According to r2SCAN meta-GGA, the Hf_Pu defect in plutonium(III) hydride (space group No. 194) (1 out of 6) (remark: not the ground state) has a density of states within about 0.4 eV of the Fermi level of 0.422 states/eV per atom, a spin polarisation near the Fermi level of 82.29 %, a net spin moment of the cell of 25.17 μB and a largest spin moment on one atom of 4.993 μB.
At the r2SCAN+rVV10 level, the neutral Sr_i defect in Cs2SrMnBr6 (space group No. 164) (periodic cell with 30 atoms) (remark: doubtful: the moment doesn't fit the electron count, so bands are partly filled on this k-mesh) shows a net spin moment of the cell of 13.25 μB and a largest spin moment on one atom of 4.357 μB.
According to SevenNet-0 (machine-learned potential), the As_Ge defect (site 2 of 2) in Y8Ge5S (space group No. 82) (1 out of 10) has a substitution energy of -1.0 eV.
At the PET-OMAD-S (machine-learned potential) level, the Au_Pd defect (site 2 of 7) in Pt3Pd13 (space group No. 38) (1 out of 26) shows a substitution energy of -0.1 eV.
At the GGA-PBEsol level, Cu2ZnSiS3Te(0 1 0) (space group No. 8) (slab thickness = 3.8 Å) shows an electron affinity of 3.9 eV.
According to HSE06 hybrid DFT, Fe3Al2Si3 (space group No. 2) has a lattice constant a of 4.528 Å, a lattice constant b of 6.247 Å, a lattice constant c of 7.357 Å, a density of 5.397 g/cm³, a mean distance to the nearest neighbour of 2.269 Å and a mean distance from Al to its 13 nearest neighbours of 2.675 Å. Experiment gives it a = 4.651, b = 6.326, c = 7.499 Å (X-ray diffraction, on the paper's own axes).
At the HSE06 hybrid DFT level, a neutral Se vacancy (site 3 of 3) in CsAgPSe3 (space group P21/c) (24-atom cell, from the pure elements) (remark: doubtful: it includes the strain energy of another functional's geometry) shows a formation energy of 0.8 eV.
According to DFT-LDA, the Cd_Zn defect in a sheet of ZnPS3 (1 out of 6) has an ionization potential of 6.5 eV.
At the r2SCAN meta-GGA level, Ag2MnCr2S6(0 1 0) (space group No. 12) (slab thickness = 10.2 Å) shows a mean distance to the nearest neighbour of 2.334 Å, a distance between the film's outermost nuclei of 8.713 Å and a shortest distance between two atoms of 2.256 Å.
At the HISS level, the (100) surface of perovskite LuGaO3 (space group Pnma) (8.3 Å film) shows a theoretical smallest direct gap of 4.851 eV.
At the HISS+SOC level, the (100) surface of ScTaO4 (space group Pmn21) (7.8 Å film) shows an electron affinity of 2.3 eV.
At the r2SCAN meta-GGA level, the neutral v_V defect in Ta2VO6 (space group No. 12) (periodic cell with 36 atoms) (remark: doubtful: two programs disagree under PBEsol) shows a net spin moment of the cell of 7 μB.
At the r2SCAN meta-GGA level, the neutral V_Ir defect in SrIrIn6 (space group No. 51) (32-site supercell, all Δμ = 0 relative to the elemental phases) shows a formation energy of 1.4 eV.
At the HSE06 hybrid DFT level, Rb3AuBr2 (space group No. 71) shows a volume of 43 Å³ per atom.
At the HSE06 hybrid DFT level, the Zn_Ag defect in a sheet of Ag2TcBr6 (1 out of 8) (remark: doubtful: the cells may differ in a second way, such as a distortion that only some of them made, so their differences needn't come from the stated change) shows a work function of 6.4 eV.
According to SevenNet-l3i5 (machine-learned potential), Hf4Ta4Mn7Ru (space group No. 215) has a shear modulus (Hill average) of 17.20 GPa, a Young's modulus (Hill average) of 49.95 GPa, a highest zone-centre vibration of the computed cell of 228.9 cm⁻¹, an energy of mixing from HfTaMn2 and HfTaRu2 in the Fm-3m structure of 5.627 meV/atom, a Poisson's ratio (Hill average) of 0.452 and a longitudinal speed of sound in a polycrystal of 3.880 km/s.
According to rMS-RPBEl, the Cd_Ga defect (site 2 of 2) in Ga3AlSb4 (space group No. 23) (1 out of 9) has a density of states within about 0.4 eV of the Fermi level of 0.388 states/eV per atom.
According to r2SCAN meta-GGA, KBaSb (space group No. 194) has a theoretical smallest direct gap of 0.932 eV.
At the r2SCAN meta-GGA level, the Se_S defect (site 3 of 4) in Rb2AgAsS4 (space group No. 2) (1 out of 16) shows a theoretical widest gap near the Fermi level of 1.781 eV and a theoretical gap between filled and empty levels of 1.781 eV.
According to DFT-LDA, the (100) surface of CrB-type NbB (space group Cmcm) (9.8 Å film) has a work function of 4.3 eV. Experimentally, NbB (Cmcm) has a work function of 3.61 eV (298 K).
According to HSE06 hybrid DFT, Sc2Fe3Ir (space group No. 166) has a density of states within about 0.4 eV of the Fermi level of 0.293 states/eV per atom, a spin polarisation near the Fermi level of -6.24 % and a largest spin moment on one atom of 3.071 μB.
At the r2SCAN meta-GGA level, the (100) surface of In4GaAsSb4 (space group I-4m2) (9.0 Å film) shows a mean distance to the nearest neighbour of 2.723 Å, a distance between the film's outermost nuclei of 7.848 Å and a shortest distance between two atoms of 2.617 Å.
At the r2SCAN meta-GGA level, the (100) surface of BaZnTiSe4 (space group P4/nbm) (12.2 Å film) shows a theoretical band gap of 1.9 eV.
At the HISS level, CdHg2S3(1 0 0) (space group No. 44) (slab thickness = 12.4 Å) shows a theoretical band gap of 1.9 eV.